DFT results

## CsFeI3 (P63/mmc), no spin
HSE results
theoretical bandgap: 3.28 eV

## bismuthinite (Bi$_2$S$_3$) (Pnma)
r²SCAN+rVV10 results
theoretical bandgap: 1.61 eV
measured: band gap 1.25 eV (orthorhombic)

## VTi2Si3C6 (P3m1), at 8 GPa
rSCAN results
theoretical bandgap: 0.00 eV

## NbIr (P4/mmm), +1% uniaxial strain along [001]
HSEsol results
theoretical bandgap: 0.00 eV
measured: unstrained NbIr (phase not stated): band gap 0 eV (a metal, no gap)

## SrCu$_2$SiS$_4$ (P$\bar{4}$2c), at 3 GPa
HSE results
theoretical bandgap: 2.08 eV
measured: SrCu2SiS4 (trigonal) at ambient pressure: band gap 3.4 eV

## ordered Mg$_{0.25}$Hg$_{0.25}$Zn$_{0.5}$Te$_{0.25}$Se$_{0.75}$ (Cm), +3% biaxial strain in the (001) plane
HSE results
theoretical bandgap: 1.69 eV

## ordered PbBeS$_{1.5}$Se$_{0.5}$ (R3m)
evGW@r²SCAN results
theoretical bandgap: 1.37 eV

## Ca$_2$WSeO$_8$ (P2/c), +2.25% uniaxial strain along [100]
HSE results
theoretical bandgap: 5.80 eV

## SrCaV$_2$O$_7$ (C2), on the lattice of CaCdV2O7
r²SCANh results
theoretical bandgap: 4.70 eV

## Sr$_2$CaCoS$_6$ (P2$_1$/c), spins ferromagnetic
HSEsol results
theoretical bandgap: 0.00 eV

## Rb$_2$SbSeCl$_5$ (I4mm), +1.12% shear strain between [110] and [001]
DFT-LDA results
theoretical bandgap: 0.00 eV

## SnMg$_2$F$_6$ (P$\bar{6}$2m), +1% uniaxial strain along [0001]
WC results
theoretical bandgap: 4.00 eV

## ScSbSe$_3$, 2D sheet, +0.8% biaxial strain in its plane
HSE results
theoretical bandgap: 1.58 eV

## HfCoNiSi$_3$ (R3m), +1.5% biaxial strain in the (0001) plane, other dimensions held
HSE results
theoretical bandgap: 0.00 eV

## BS (P$\bar{3}$m1)
r²SCAN+D4 results
theoretical bandgap: 2.37 eV
measured: BS (rhombohedral layered r-BS, R-3m): band gap 3.1 eV (powder, 300 K, UV-visible absorption spectroscopy)

## MnFe$_3$N$_4$ (Pc)
HSE results
theoretical bandgap: 0.00 eV

## TiZr$_2$C$_2$ (Immm), +3% biaxial strain in the (001) plane
DFT-LDA results
theoretical bandgap: 0.00 eV

## ordered Ba$_{0.5}$Ca$_{0.5}$Ta$_{0.5}$Nb$_{0.5}$O$_3$ (F$\bar{4}$3m), +3% uniaxial strain along [001]
HSE results
theoretical bandgap: 0.00 eV

## wolframite-type ScTaO4 (P2/c), -1.2% uniaxial strain along [010]
GW (G0W0@HSE06) results
theoretical bandgap: 6.50 eV

## HfPt2Se5Te (P3m1), -1.5% biaxial strain in the (0001) plane
HSE results
theoretical bandgap: 0.00 eV

## Hf$_2$NiCu$_3$AlGa (P3m1)
vdW-DF-C09 results
theoretical bandgap: 0.00 eV

## WTe$_2$ (P$\bar{6}$m2), -0.5% biaxial strain in the (0001) plane
DFT-LDA results
theoretical bandgap: 0.97 eV
measured: WTe2 (1T' monolayer, Pmn21): band gap 0.06 eV (monolayer, film, ARPES)

## ordered Hf$_{0.5}$Ti$_{0.5}$Au (C2/m), +3.6% uniaxial strain along [100]
HISS results
theoretical bandgap: 0.00 eV

## CS$_2$ (P4$_2$/mnm), at 6 GPa
HLE16 results
theoretical bandgap: 2.47 eV

## CsPbCO3F (P-6m2)
GW (G0W0@HSE06) results
theoretical bandgap: 5.81 eV
measured: band gap 4.1 eV (experimental value quoted from Tran et al. 2014)

## C$_2$Cl$_4$N$_3$P (Cmcm), at 6 GPa
evGW0@PBEsol results
theoretical bandgap: 5.50 eV

## AgCuHgSnTe$_4$ (I$\bar{4}$)
DFT-LDA results
theoretical bandgap: 0.00 eV

## FeCoPd$_4$Ni$_{10}$ (C2/m)
HSE12s results
theoretical bandgap: 0.00 eV

## Ta$_3$WTi$_2$C$_6$ (P$\bar{3}$m1), +1% uniaxial strain along [11-20], other dimensions held
GGA-PBEsol results
theoretical bandgap: 0.00 eV

## CH7N7O4 (Pc), at 4.5 GPa
DD-r²SCANH results
theoretical bandgap: 4.90 eV

## CdAl$_2$Te$_4$ (P$\bar{4}$2m), on the lattice of ZnAl2Te4
r²SCAN+rVV10 results
theoretical bandgap: 1.86 eV

## Zn2Hf7O16 (R-3)
r²SCAN results
theoretical bandgap: 3.80 eV